Computed values

[r²SCAN+U] K2V(PO4)2 (P-3) (remark: the magnetic order is undecided): net spin moment = 0.1 μB per atom
[r²SCAN+rVV10] NiAs-type ScTe (P63/mmc): crystal density = 5.66 g/cm^3, energy relative to competing phases = -16 meV per atom, cohesive energy (E_coh) = 4.72 eV atom⁻¹, DOS at the Fermi level = 0.68 per eV per atom [lab value: density 5.65 g/cm³ (hexagonal, 298 K)]
[r²SCAN] palmierite-type barium orthovanadate: mean atomic volume = 16 A^3/atom [lab value: volume 15.88 Å³/atom (diffraction)]
[r²SCAN] trigonal Ni9Pt2Sb (No. 164): mean atomic volume = 12 A^3/atom
[r²SCAN] tetragonal ScHfN2 (No. 129): net spin moment = 0.0 μB per atom
[r²SCAN] (2 1 0)-oriented cubic MgNi2Ga surface (No. 225), treated as non-magnetic: vacuum work function = 3.9 eV
[the study of adsorption in HSE06 (starting from r²SCAN+rVV10's structures)] (1 0 0)-oriented tetragonal CuGaGeTe4 surface (No. 82), slab: large: adsorption energy E_ads of CO calculated with the HSE06 hybrid functional = -0.59 eV
[a learned potential, on slabs that it relaxed and DFT didn't] K2Zn5Te6 (P-4m2): average surface energy of the equilibrium crystal shape from slabs relaxed with a machine-learned potential rather than DFT = 0.32 J/m², relative area of the predominant {hkl} family on the equilibrium crystal shape (ECS), from MLIP-optimized slabs without DFT reoptimization = 49 %, flatness of the equilibrium crystal shape from slabs relaxed with a machine-learning potential rather than DFT = 2.02, Wulff shape elongation (MLIP-relaxed slabs, no DFT relaxation) = 1, Wulff particle sphericity Ψ (surface slabs relaxed by a machine-learning force field, not DFT) = 0.81